Q: What does SevenNet-l3i5 (machine-learned potential) give for tetragonal NaAlGeO4 (I-4)?
A: The energy of formation is -2.24 eV per atom.

Q: What does DFT (PBEsol) give for hexagonal NiGaO3 (P63/mmc) (+1% biaxial strain in the (11-20) plane)?
A: The volume is 9.9 Å³ per atom.

Task: estimate the MACE-MPA-0 (machine-learned potential) result for GaAl3N2P2 (P3m1).
Answer: energy of formation -0.57 eV per atom

Q: What does rev-vdW-DF2 give for 1T-HfS2 (+3% uniaxial strain along [1-100], other dimensions held)?
A: The energy relative to the unstrained cell is 8.154 meV/atom and the uniaxial stress, positive in tension is 4.004 GPa.

Task: estimate the PBEsol+DMFT result for tetragonal TaRhNiMn (I-4m2).
Answer: largest lasting moment of a d shell in the paramagnet 2.551 μB and largest instantaneous moment of a d shell 2.982 μB

Q: What does DFT (PBEsol) give for rhombohedral Rb2O (R-3m)?
A: The energy of formation is -0.98 eV per atom.
In the lab, Rb2O (Fm-3m) shows a formation enthalpy of -339 kJ/mol (298 K).

Q: What does rVV10 give for triclinic CdGaAlSeS2Te (P1)?
A: The volume is 26.6 Å³ per atom.

Task: estimate the HSE06 hybrid DFT result for monoclinic Ru3Rh2Al5 (P2/m) (on the lattice of Ru3Ni2Al5).
Answer: density of states within about 0.2 eV of the Fermi level 0.255 states/eV per atom

Q: What does PET-MAD-S 1.6 (machine-learned potential) give for cubic Ag3PS4 (P-43m) (+1% biaxial strain in the (111) plane)?
A: The energy relative to the unstrained cell is 0.965 meV/atom and the mean in-plane stress, positive in tension is 0.712 GPa.

Task: estimate the r2SCAN+rVV10 result for cubic CeSn3O8 (Pm-3m).
Answer: volume 11.5 Å³ per atom

Q: What does DFT (PBEsol) give for Sr2Pb4Sb3As (Cm)?
A: The lowest optical phonon at the zone centre (negative if imaginary) is 30.62 cm⁻¹.

Q: What does r2SCAN meta-GGA give for tetragonal BeGeN2 (I-42d) (+1.6% biaxial strain in the (001) plane)?
A: The strain normal to the (001) plane is -1.272 %.

Q: What does r2SCAN meta-GGA give for rhombohedral RaPtBr6 (R-3m)?
A: The energy of formation is -1.28 eV per atom.

Task: estimate the AM05 result for Pt2Ni4Al3Ge3 (I4/mmm).
Answer: volume 12.9 Å³ per atom

Task: estimate the PET-MAD-S 1.6 (machine-learned potential) result for W8Hg (I4/mmm).
Answer: energy of formation 0.27 eV per atom

Q: What does GW (G0W0@HSE06) give for Ba2PbSrO4 (P4/mmm)?
A: The calculated band gap is 2.52 eV.

Q: What does HSE06+D3(BJ) give for rhombohedral Hf2PTe2 (R-3m) (on the lattice of Hf2PSe2)?
A: The density of states within about 0.2 eV of the Fermi level is 0.293 states/eV per atom.

Task: estimate the HISS result for monoclinic ordered Cd2Sn0.5Si0.5O4 (P2/m).
Answer: calculated band gap 3.40 eV

Task: estimate the DFT (PBEsol) result for rhombohedral BaSnTe2 (R-3m).
Answer: volume 36.6 Å³ per atom

Q: What does DFT (PBEsol) give for tetragonal Hf4Nb4NiPd3 (I4mm)?
A: The energy of formation is -0.37 eV per atom.

Task: estimate the SG4 result for Zr2Mo2CN (P2/m).
Answer: energy of formation -0.70 eV per atom

Task: estimate the r2SCAN meta-GGA result for rutile SnO2 (P42/mnm) (+1.2% biaxial strain in the (110) plane).
Answer: volume 12.3 Å³ per atom
In experiments on unstrained SnO2 (P42/mnm), the volume is 11.92 Å³/atom (diffraction).

Task: estimate the r2SCAN meta-GGA result for Sc3ZnAl2 (P4/mmm).
Answer: density of states within about 0.2 eV of the Fermi level 0.501 states/eV per atom

Q: What does HSE06 hybrid DFT give for tetragonal Rb5AuO2Te (P4/mmm) (on the lattice of Rb5AgO2Te)?
A: The calculated smallest direct gap is 2.401 eV.

Q: What does r2SCAN meta-GGA give for triclinic BaSrB2S5 (P1)?
A: The lattice constant a is 5.663 Å, the lattice constant b is 6.335 Å, the lattice constant c is 7.955 Å, the density is 2.794 g/cm³ and the mean distance to the nearest neighbour is 2.077 Å.

Q: What does MACE-MPA-0 (machine-learned potential) give for orthorhombic CoPdCu (Imm2)?
A: The energy of formation is 0.08 eV per atom.

Q: What does r2SCAN+rVV10 give for monoclinic CsKPdICl3 (Pm) (remark: doubtful: it includes the strain energy of another functional's geometry)?
A: The energy of mixing from CsKPdCl4 and CsKPdI4 in the Pmmm structure is -0.144 meV/atom.

Task: estimate the GAM result for MnTe (Cmc21).
Answer: highest zone-centre vibration of the computed cell 168.8 cm⁻¹ and largest spin moment on one atom 4.407 μB
When MnTe (NiAs type, P63/mmc) is measured, the ordered moment is 5 μB (for Mn).

Task: estimate the PBEsol+DMFT result for orthorhombic VNi2 (Cmcm).
Answer: largest lasting moment of a d shell in the paramagnet 0.444 μB, largest instantaneous moment of a d shell 1.933 μB and mass enhancement of the quasiparticles 1.551

Q: What does rVV10 give for Sc4Te3 (R-3m)?
A: The lowest optical phonon at the zone centre (negative if imaginary) is 61.74 cm⁻¹.

Q: What does RS-DDH give for 2H-MoTe2?
A: The calculated band gap is 1.05 eV.
Measurements on it find a band gap of 1.0 eV (2H).

Task: estimate the HSE06 hybrid DFT result for spinel Ni2GeO4 (at 12 GPa).
Answer: largest spin moment on one atom 1.727 μB
Experiment gives Ni2GeO4 (cubic, Fd-3m) at ambient pressure an ordered moment of 2.2 μB (for Ni, 4.2 K).